Calculated properties

## CaPdGa (Pnma, orthorhombic)
DFT (r2SCAN) results
volume per atom: 20 Å³/atom

## KZrSe2 (R-3m, rhombohedral)
DFT-PBE results
volume per atom: 26 Å³/atom

## Ra5Nb2O9(O2) (Cm, monoclinic)
DFT (r2SCAN) results
volume per atom: 17 Å³/atom

## Y2CI2 (P-3m1)
hybrid DFT (HSE06) results
volume per atom: 29 Å³/atom

## Th2Sb (I4/mmm, tetragonal)
DFT-PBE results
volume per atom: 31 Å³/atom

## Tl2Sr3Pb2F12 (C2/m, monoclinic)
DFT (r2SCAN) results
volume per atom: 19 Å³/atom

## Sc2Ni2Sn (P4/mbm, tetragonal)
DFT (r2SCAN) results
volume per atom: 17 Å³/atom
measured: volume 17.00 Å³/atom (diffraction)

## ZrVAs (P-62m)
DFT (r2SCAN) results
volume per atom: 17 Å³/atom